Compound  Space group  System  Theory  Remark  Result  observed
cubic As1 Cu3 Se4  #215  -  PET-OMAD-S (machine-learned potential)  -  bulk elastic modulus 70 GPa  -
tetragonal Pd-Fe-Co-Ag compound Pd₆FeCoAg₄  #139  -  rVV10  not the ground state  magnetic moment per atom 0.5 μB per atom  -
orthorhombic Al1 Hg3 La3 Mg2 Y3  #44  -  r²SCAN  -  lowest ω_opt(Γ) (< 0 if imaginary) 32.65 cm^-1  -
orthorhombic As1 Ga1 In1 Sb1  #25  -  LDA  -  enthalpy of formation -0.2 eV atom⁻¹  -
tetragonal ordered BeSe₀.₅Te₀.₅  #122  -  OFR2  doubtful  electron effective mass m* 0.35 mₑ  -
monoclinic As1 B5 Bi2 P2  #5  -  r²SCAN  -  direction-averaged hole mass mh (harmonic mean) 0.294 mₑ; highest phonon frequency at q = 0 for the cell used in the calculation 727.2 cm^-1  -
baddeleyite-type HfO₂  -  -  GW (G0W0 from HSE06)  -  calculated minimum direct band gap 6.274 eV  smallest direct gap 5.61 eV (monoclinic, powder, 300 K, diffuse reflectance)
monoclinic barium vanadium oxide Ba₂V₃O₉  #4  (001) in-plane biaxial strain of -0.5%  r²SCAN  -  calculated energy band gap 0.8 eV  -
beta-B₂O₃  -  -  r2SCAN+D3(BJ)  without LO-TO splitting  highest optical phonon frequency at Γ 1262 cm^-1  -
hexagonal Cl2 I1 Rb1  #194  -  r²SCAN  -  direction-averaged optical dielectric constant 2.442; n_avg (long-wavelength limit, mean over directions) 1.563; birefringence Δn (ne − no) 0.423  -
monoclinic Na2 S1 Se3 Sn1 Zr1  #6  -  PBEsol  -  enthalpy of formation -1.1 eV atom⁻¹  -
antiperovskite Sr₃SnO  #221  -  r²SCAN  -  a-axis length 5.147 Å; mass per unit volume 4.843 g/cm3; average distance from each atom to its closest neighbor 2.786 Å; shortest Sn–neighbor distance in the first coordination shell 3.639 Å; maximum distance from Sn to its first-shell neighbors 3.639 Å  a = 5.137 Å (300 K, synchrotron powder XRD), density 4.78 g/cm³ (perovskite type)